Calculated properties

Experimentally, In (I4/mmm) has a volume of 26.14 Å³/atom (diffraction). Within GGA-PBE, In in I41/amd (remark: doubtful) is found to have an average volume per atom of 28.2 Å³/atom.
Within GGA-PBEsol, monoclinic InGa2Al3Sb6 in Cm is found to have a conduction-band effective mass of 0.04 m0.
In experiments on unstrained W0.5Mo0.5S2 (alloy, P63/mmc), the smallest direct gap is 1.92 eV (80 K, reflectance). Within PBE+D3(BJ), hexagonal ordered W0.5Mo0.5S2 in P-6m2 (-2% [1-100] uniaxial strain) is found to have a calculated smallest valence-to-conduction band gap at the same k-point of 1.635 eV.
Within GGA-PBEsol, pyrochlore Bi2Os2O7 (-0.75% (001) biaxial strain) is found to have an energy difference ΔE with respect to the unstrained lattice of 1.504 meV/atom and a half-trace of the in-plane stress tensor (compression negative) of -2.360 GPa.
trigonal AlNO4 in P3221 was studied in GGA-PBEsol (remark: doubtful), where its orientationally averaged effective hole mass (harmonic average) equals 5.714 m0.
Within MACE-MPA-0 (machine-learned potential), monoclinic HfZr4VN6 in Pm is found to have an average volume per atom of 11.6 Å³/atom.
cubic Ba2TiMnO6 in Fm-3m was studied in r²SCAN (remark: not the ground state; doubtful), where its orientationally averaged effective hole mass (harmonic average) equals 1.154 m0.
Experimentally, SrBi2O6 (P-31m) has a volume of 15.77 Å³/atom (diffraction). trigonal SrBi2O6 in P-31m was studied in GGA-PBEsol, where its average volume per atom equals 16.0 Å³/atom.